Simulation summary

trigonal Ta5NbCN2 (space group #156) / r²SCAN / theoretical band gap 0.00 eV
La3LuS4TeSe (space group P1) / optB88-vdW / theoretical band gap 1.99 eV
trigonal Ga6N2P3As (space group #156), ε_biax = +2% in the (0001) plane / HISS / theoretical band gap 0.00 eV
Cd8S7O (space group P3m1) / LDA / theoretical band gap 0.44 eV
Cs2VOF5 (space group I4mm) / HSE / theoretical band gap 4.93 eV
cubic LiTiPtAl (space group #216), lattice fixed to that of LiTiPtGa / r²SCAN / theoretical band gap 1.19 eV
monoclinic Y2O3 (space group C2/m), +1.5% uniaxial strain along [100] / HSE / theoretical band gap 5.61 eV; vs measured: unstrained Y2O3 (cubic, Ia-3): band gap = 5.6 eV
monoclinic ordered Ga0.25Al0.75Sb (space group #6) / WC / theoretical band gap 0.47 eV
tetragonal Ta6W4CuRh (space group #139) / HISS / theoretical band gap 0.00 eV
tetragonal ordered Cd0.5Hg0.5S (space group #115) / M06-HF / theoretical band gap 5.75 eV
rhombohedral CaHgCl2 (space group #166), +2.25% shear deformation between [0001] and [11-20] / HSE / theoretical band gap 3.61 eV
tetragonal ordered AlP0.2As0.8 (space group #119) / HSE / theoretical band gap 2.12 eV
trigonal RbKPdC2 (space group #156) / vdW-DF-C09 / theoretical band gap 1.57 eV
AlNiP (space group P63/mmc) / BLYP / theoretical band gap 0.00 eV
MgZrN2 (space group R-3m), -3% biaxial strain in the (0001) plane / r2SCAN+rVV10 / theoretical band gap 1.10 eV
half-Heusler TiPtGe, ε_biax = +0.8% in the (001) plane / LDA / theoretical band gap 0.80 eV
orthorhombic AlB2N3 (space group #44), uniaxial strain ε = -1.5% along [010] / HSEsol / theoretical band gap 4.32 eV
Ir3Pd3Ge2Si (space group P-6) / r²SCAN / theoretical band gap 0.00 eV
rhombohedral TlGaF6 (space group #148) / HSE / theoretical band gap 4.95 eV
triclinic BiSb3Nb4O16 (space group #1) / GGA-PBEsol (remark: doubtful: the cell isn't fully relaxed) / theoretical band gap 2.25 eV
YAu2In (space group Fm-3m), on the lattice of ZrAu2In / HSE / theoretical band gap 0.00 eV
rhombohedral ordered SrS0.25Se0.75 (space group #166) / HSE / theoretical band gap 3.12 eV
A15 Ti3Ir (space group Pm-3n), +3.6% biaxial strain in the (001) plane / r²SCAN / theoretical band gap 0.00 eV; vs measured: unstrained Ti3Ir (Pm-3n): band gap = 0 eV (a metal, no gap)
monoclinic Al4GeO8 (space group #12), uniaxial strain ε = +2% along [100] / GGA-PBEsol / theoretical band gap 3.86 eV